Crystal & Symmetry & Method & Remark & Result & expt. \\
\hline
Sc5AsS4 & Immm & r2SCAN meta-GGA & - & elastic constant (C44) 41.3 GPa; elastic constant (C55) 102 GPa; elastic constant (C66) 41.2 GPa & - \\
Ti4RuCu & P4/mmm & r2SCAN meta-GGA & - & elastic constant (C11) 284 GPa; elastic constant (C12) 81.5 GPa; elastic constant (C13) 110 GPa; elastic constant (C33) 195 GPa; elastic constant (C44) 83.4 GPa; elastic constant (C66) 60.1 GPa & - \\
ilmenite-type MgGeO3 & - & r2SCAN meta-GGA & - & elastic constant (C11) 382 GPa; elastic constant (C12) 145 GPa; elastic constant (C13) 86.5 GPa; elastic constant (C33) 314 GPa; elastic constant (C44) 91.6 GPa; elastic constant (C14) 13.6 GPa & - \\
Fe2Ni3Pd2 & C2/m & r2SCAN meta-GGA & - & elastic constant (C11) 256 GPa; elastic constant (C12) 161 GPa; elastic constant (C13) 128 GPa; elastic constant (C22) 219 GPa; elastic constant (C23) 182 GPa; elastic constant (C33) 290 GPa & - \\
Y3O4Cl & Cmcm & r2SCAN meta-GGA & - & elastic constant (C44) 28.1 GPa; elastic constant (C55) 72.3 GPa; elastic constant (C66) 5.5 GPa & - \\
La3RhPd2In2Sn & Amm2 & r2SCAN meta-GGA & - & elastic constant (C11) 121 GPa; elastic constant (C12) 75.5 GPa; elastic constant (C13) 72.9 GPa; elastic constant (C22) 113 GPa; elastic constant (C23) 61.4 GPa; elastic constant (C33) 112 GPa & - \\
Ti2V2N3 & C2/m & r2SCAN meta-GGA & - & elastic constant (C46) -14.7 GPa & - \\
La2MgGa4Al3 & P-4m2 & r2SCAN meta-GGA & - & elastic constant (C11) 106 GPa; elastic constant (C12) 45.2 GPa; elastic constant (C13) 54.5 GPa; elastic constant (C33) 114 GPa; elastic constant (C44) 51.6 GPa; elastic constant (C66) 44.0 GPa & - \\
Sr11Cd6Sb12 & C2/m & r2SCAN+rVV10 & - & elastic constant (C46) 1.8 GPa & - \\
Pd2N2F3 & C2/m & r2SCAN+rVV10 & - & elastic constant (C46) -0.9 GPa & - \\
RhPd2Pt & P63/mmc & r2SCAN meta-GGA & - & elastic constant (C11) 343 GPa; elastic constant (C12) 170 GPa; elastic constant (C13) 136 GPa; elastic constant (C33) 333 GPa; elastic constant (C44) 52.9 GPa & - \\
MgNbPt6 & P4/mmm & r2SCAN meta-GGA & - & elastic constant (C11) 335 GPa; elastic constant (C12) 180 GPa; elastic constant (C13) 186 GPa; elastic constant (C33) 329 GPa; elastic constant (C44) 126 GPa; elastic constant (C66) 124 GPa & - \\
LiVSi2O6 & C2/c & r2SCAN+U & - & elastic constant (C46) -13.4 GPa & - \\
Mo3Fe8Ru & P3m1 & r2SCAN meta-GGA & - & elastic constant (C11) 317 GPa; elastic constant (C12) 123 GPa; elastic constant (C13) 126 GPa; elastic constant (C33) 318 GPa; elastic constant (C44) 79.2 GPa; elastic constant (C14) 0.6 GPa & - \\
La2NiAu3 & Pmm2 & r2SCAN meta-GGA & elastically unstable & elastic constant (C44) -7.4 GPa; elastic constant (C55) 17.2 GPa; elastic constant (C66) 18.8 GPa & - \\
Ba3Zn2Sb2As2 & C2/m & r2SCAN+rVV10 & - & elastic constant (C44) 34.6 GPa; elastic constant (C55) 25.4 GPa; elastic constant (C66) 24.4 GPa; elastic constant (C15) 6.5 GPa; elastic constant (C25) 4.2 GPa; elastic constant (C35) 8.2 GPa & - \\
C12HNF10 & C2 & r2SCAN+rVV10 & - & elastic constant (C46) 4.0 GPa & - \\
LaRuPdSi2 & I-4m2 & r2SCAN meta-GGA & - & elastic constant (C11) 233 GPa; elastic constant (C12) 109 GPa; elastic constant (C13) 86.7 GPa; elastic constant (C33) 157 GPa; elastic constant (C44) 96.2 GPa; elastic constant (C66) 116 GPa & - \\
BaSb2 & P21/m & r2SCAN+rVV10 & - & elastic constant (C11) 59.4 GPa; elastic constant (C12) 27.1 GPa; elastic constant (C13) 25.9 GPa; elastic constant (C22) 70.9 GPa; elastic constant (C23) 22.7 GPa; elastic constant (C33) 38.3 GPa & - \\
HfTaNb4 & C2/m & r2SCAN meta-GGA & - & elastic constant (C11) 208 GPa; elastic constant (C12) 133 GPa; elastic constant (C13) 141 GPa; elastic constant (C22) 236 GPa; elastic constant (C23) 116 GPa; elastic constant (C33) 218 GPa & - \\
SrAg2GeTe4 & I222 & r2SCAN+rVV10 & - & elastic constant (C44) 12.8 GPa; elastic constant (C55) 14.4 GPa; elastic constant (C66) 15.0 GPa & - \\
Mg2Zn4Ga3 & P-1 & r2SCAN meta-GGA & - & elastic constant (C44) 23.6 GPa; elastic constant (C55) 8.9 GPa; elastic constant (C66) 8.3 GPa; elastic constant (C14) -6.0 GPa; elastic constant (C15) 0.6 GPa; elastic constant (C16) 0.5 GPa & - \\
Dy2Ti2O7 & Fd-3m & r2SCAN meta-GGA & - & elastic constant (C11) 369 GPa; elastic constant (C12) 128 GPa; elastic constant (C44) 108 GPa & C11 = 346.7 GPa (single crystal, resonant ultrasound spectroscopy), C12 = 122.1 GPa (single crystal, resonant ultrasound spectroscopy), C44 = 97.38 GPa (single crystal, resonant ultrasound spectroscopy) \\
MnPt7Ge2 & I4/mmm & r2SCAN meta-GGA & - & elastic constant (C11) 280 GPa; elastic constant (C12) 182 GPa; elastic constant (C13) 175 GPa; elastic constant (C33) 245 GPa; elastic constant (C44) 66.8 GPa; elastic constant (C66) 105 GPa & - \\
Ba3Au2Al2 & Immm & r2SCAN meta-GGA & - & elastic constant (C11) 63.5 GPa; elastic constant (C12) 20.5 GPa; elastic constant (C13) 34.4 GPa; elastic constant (C22) 49.7 GPa; elastic constant (C23) 29.0 GPa; elastic constant (C33) 42.0 GPa & - \\
Cu3Ag & C2/m & r2SCAN meta-GGA & - & elastic constant (C11) 199 GPa; elastic constant (C12) 129 GPa; elastic constant (C13) 100 GPa; elastic constant (C22) 168 GPa; elastic constant (C23) 133 GPa; elastic constant (C33) 187 GPa & - \\
CaYIn2 & P4/mmm & r2SCAN meta-GGA & - & elastic constant (C11) 63.8 GPa; elastic constant (C12) 41.2 GPa; elastic constant (C13) 41.4 GPa; elastic constant (C33) 60.4 GPa; elastic constant (C44) 44.1 GPa; elastic constant (C66) 47.9 GPa & - \\
CaNiP2O7 & P-1 & r2SCAN+U & - & elastic constant (C44) 44.7 GPa; elastic constant (C55) 69.2 GPa; elastic constant (C66) 52.5 GPa; elastic constant (C14) 5.3 GPa; elastic constant (C15) -5.4 GPa; elastic constant (C16) -5.7 GPa & - \\
NiMnCr2O6 & R3 & r2SCAN+U & - & elastic constant (C15) -0.2 GPa & - \\
LaMgAg2 & R-3m & r2SCAN meta-GGA & - & elastic constant (C11) 94.4 GPa; elastic constant (C12) 45.6 GPa; elastic constant (C13) 44.9 GPa; elastic constant (C33) 59.5 GPa; elastic constant (C44) 23.3 GPa; elastic constant (C14) 4.1 GPa & - \\
Ti2Pt2GaAl & P-6m2 & r2SCAN meta-GGA & - & elastic constant (C11) 320 GPa; elastic constant (C12) 154 GPa; elastic constant (C13) 107 GPa; elastic constant (C33) 212 GPa; elastic constant (C44) 40.7 GPa & - \\
C12H30O24Sm2 & P-1 & r2SCAN+rVV10 & - & elastic constant (C45) 3.3 GPa; elastic constant (C46) -1.7 GPa; elastic constant (C56) -3.8 GPa & - \\